Computed values

According to DFT-r2SCAN, orthorhombic MgAuZn2 (space group No. 63) has a volume of 17.4 Å3/atom. At the DFT-r2SCAN level, bcc W shows a volume of 15.9 Å3/atom. When it is measured, the volume is 15.85 Å³/atom (298 K, diffraction). At the r2SCAN+rVV10 level, triclinic Ag16Cd7Ge8IrTe8Se24 (space group No. 1) shows a volume of 26.8 Å3/atom. According to r2SCAN0, beta-Sr2SiO4 has a volume of 13.8 Å3/atom. According to r2SCAN+rVV10, rhombohedral BiInSe3 (space group No. 160) has a volume of 27.2 Å3/atom. At the DFT-PBEsol level, rock salt ZrN shows a volume of 11.8 Å3/atom. In the lab, it shows a volume of 11.99 Å³/atom (diffraction). According to DFT-r2SCAN, Li3IrO4 (space group Cmmm) has a volume of 9.0 Å3/atom. According to vdW-DF3-opt2, trigonal Y3C2 (space group No. 164) has a volume of 20.5 Å3/atom. At the DFT-r2SCAN level, NdThCo4 (space group R3m) shows a volume of 16.3 Å3/atom. According to DFT-r2SCAN, Sc12Zr24C24N12F (space group R3) (no spin) has a volume of 12.7 Å3/atom. At the DFT-r2SCAN level, rhombohedral Ba2PdCu (space group No. 160) shows a volume of 37.2 Å3/atom. According to DFT-r2SCAN, cubic Ca3Cd (space group No. 221) has a volume of 33.9 Å3/atom. According to DFT-r2SCAN, Ta4MoFe (space group P4/mmm) has a volume of 16.4 Å3/atom. According to DFT-PBEsol, tetragonal LaMn2Si2 (space group No. 139) has a volume of 16.5 Å3/atom. As measured, it has a volume of 18.03 Å³/atom (diffraction). According to r2SCAN+rVV10, HoAsSe (space group Pnma) has a volume of 21.7 Å3/atom. According to DFT-r2SCAN, 6H-TlZnF3 has a volume of 14.5 Å3/atom. At the DFT-r2SCAN level, rhombohedral Rb2HfW3O12 (space group No. 166) shows a volume of 15.6 Å3/atom. At the DFT-r2SCAN level, monoclinic Ba6IrO2 (space group No. 12) shows a volume of 37.1 Å3/atom. At the DFT-r2SCAN level, orthorhombic Ti2GaGe2Si (space group No. 51) (no spin) shows a volume of 15.4 Å3/atom. At the HSEsol level, tetragonal TiZn8Si7Sb16 (space group No. 82) shows a volume of 27.0 Å3/atom. According to r2SCAN+U, triclinic Fe7Si4O16 (space group No. 1) has a volume of 11.1 Å3/atom. According to r2SCAN+rVV10, PbGeO4 (space group I41/a) has a volume of 11.2 Å3/atom. According to r2SCAN+rVV10, tetragonal Na5TlF8 (space group No. 82) has a volume of 11.6 Å3/atom. At the DFT-r2SCAN level, tetragonal Fe4Pt5Zn (space group No. 123) shows a volume of 13.9 Å3/atom. According to DFT-r2SCAN, LiInSi2O6 pyroxene has a volume of 11.3 Å3/atom. When LiInSi2O6 (C2/c) is measured, the volume is 11.19 Å³/atom (diffraction). At the r2SCAN+rVV10 level, Al2CTe (space group I-42d) shows a volume of 18.6 Å3/atom. At the DFT-r2SCAN level, orthorhombic ordered BaGa0.5Al0.5 (space group No. 63) shows a volume of 31.5 Å3/atom. At the DFT-HSE06 level, LaMnSbO6 (space group P312) shows a volume of 13.1 Å3/atom. At the DFT-r2SCAN level, Hf3CSb (space group Cmcm) shows a volume of 18.0 Å3/atom. At the DFT-r2SCAN level, orthorhombic Zn2NCl (space group No. 33) shows a volume of 16.9 Å3/atom. At the r2SCAN+rVV10 level, tetragonal Hf2Al (space group No. 140) shows a volume of 20.1 Å3/atom. According to r2SCAN+U, triclinic Li2CoW2O8 (space group No. 2) has a volume of 10.4 Å3/atom. Measurements on it find a volume of 10.49 Å³/atom (diffraction).